| formula | space group | case | method | remark | result | observed |
|---|---|---|---|---|---|---|
| tetragonal BaAgSF | No. 129 | As_S defect, substituted fraction x = 1/8 | r²SCAN+D4 | - | calculated largest eigenvalue gap in the neighborhood of the Fermi level 1.592 eV; calculated energy gap between occupied and unoccupied states 0.000 eV | - |
| Sr2HfSnO6 | P21/c | Nb substituting for Hf, 1 in 4 | r2SCAN meta-GGA | - | calculated largest eigenvalue gap in the neighborhood of the Fermi level 3.670 eV; calculated energy gap between occupied and unoccupied states 0.693 eV | - |
| RbLaS2 | R-3m | neutral Rb vacancy, 28-atom cell | HSE06 hybrid DFT | - | calculated largest eigenvalue gap in the neighborhood of the Fermi level 3.548 eV; calculated energy gap between occupied and unoccupied states 0.000 eV; total spin magnetic moment of the cell 0.999 μ_B; highest spin magnetic moment among all atomic sites 0.073 μ_B | RbLaS2 (R-3m): band gap 3.84 eV (doped, band edge in photoluminescence excitation) |
| tetragonal NaZnAsO₄ | No. 82 | Al_Zn defect, substituted fraction x = 1/5 | HSE06 hybrid DFT | - | calculated largest eigenvalue gap in the neighborhood of the Fermi level 4.652 eV; calculated energy gap between occupied and unoccupied states 0.000 eV | - |
| triclinic Ga₅Al₂P₃As₄ | No. 1 | Ge_Al defect (next to 4 As), substituted fraction x = 1/4 | TASK | - | calculated largest eigenvalue gap in the neighborhood of the Fermi level 1.610 eV; calculated energy gap between occupied and unoccupied states 0.000 eV | - |
| monoclinic In₂Ge₂O₇ | - | Ru_In defect, substituted fraction x = 1/6 | HISS | doubtful | calculated largest eigenvalue gap in the neighborhood of the Fermi level 3.155 eV | undoped In2Ge2O7 (C2/m): band gap 4.43 eV |
| hexagonal LaBr3 | P63/m | - | DD-r²SCANH | - | calculated largest eigenvalue gap in the neighborhood of the Fermi level 5.627 eV; calculated energy gap between occupied and unoccupied states 5.627 eV | band gap 5.9 eV |
| triclinic AgZn₃InS₅ | No. 1 | - | HSE12s | - | calculated largest eigenvalue gap in the neighborhood of the Fermi level 2.563 eV; calculated energy gap between occupied and unoccupied states 2.563 eV | - |
| Mo₃S₂Se₄ | - | neutral V_S defect (site 1 of 2) in a sheet, 27-atom supercell | r2SCAN meta-GGA | - | calculated largest eigenvalue gap in the neighborhood of the Fermi level 0.807 eV; calculated energy gap between occupied and unoccupied states 0.807 eV | - |
| tetragonal Fr₂VOF₅ | No. 107 | - | DFT (PBEsol) | - | calculated largest eigenvalue gap in the neighborhood of the Fermi level 2.907 eV; calculated energy gap between occupied and unoccupied states 2.907 eV | - |
| pyrite-type SnO2 | Pa-3 | Pd substituting for Sn, 1 in 8 | HSE06 hybrid DFT | - | calculated largest eigenvalue gap in the neighborhood of the Fermi level 3.146 eV; calculated energy gap between occupied and unoccupied states 3.146 eV | undoped SnO2 (phase not stated): band gap 3.6 eV (macroscopic bulk) |
| trigonal RbCdCrCl₆ | No. 149 | - | DFT (PBEsol) | - | calculated largest eigenvalue gap in the neighborhood of the Fermi level 1.884 eV; calculated energy gap between occupied and unoccupied states 1.884 eV | - |
| 2H-CuAlO2 | P63/mmc | S substituting for O, 1 in 16 | B1WC | - | calculated largest eigenvalue gap in the neighborhood of the Fermi level 3.327 eV; calculated energy gap between occupied and unoccupied states 3.327 eV | - |
| thortveitite (Sc₂Si₂O₇) | No. 12 | - | HSE06 hybrid DFT | - | calculated largest eigenvalue gap in the neighborhood of the Fermi level 6.367 eV; calculated energy gap between occupied and unoccupied states 6.367 eV | - |
| monoclinic Zn₆S₅Se | No. 5 | - | PBE0 | - | calculated largest eigenvalue gap in the neighborhood of the Fermi level 3.674 eV; calculated energy gap between occupied and unoccupied states 3.674 eV | - |
| InGaSSe | C2/m | neutral Ga vacancy, 24-atom cell | DD-PBE0 | - | calculated largest eigenvalue gap in the neighborhood of the Fermi level 1.083 eV; total spin magnetic moment of the cell 1 μ_B; highest spin magnetic moment among all atomic sites 0.333 μ_B | - |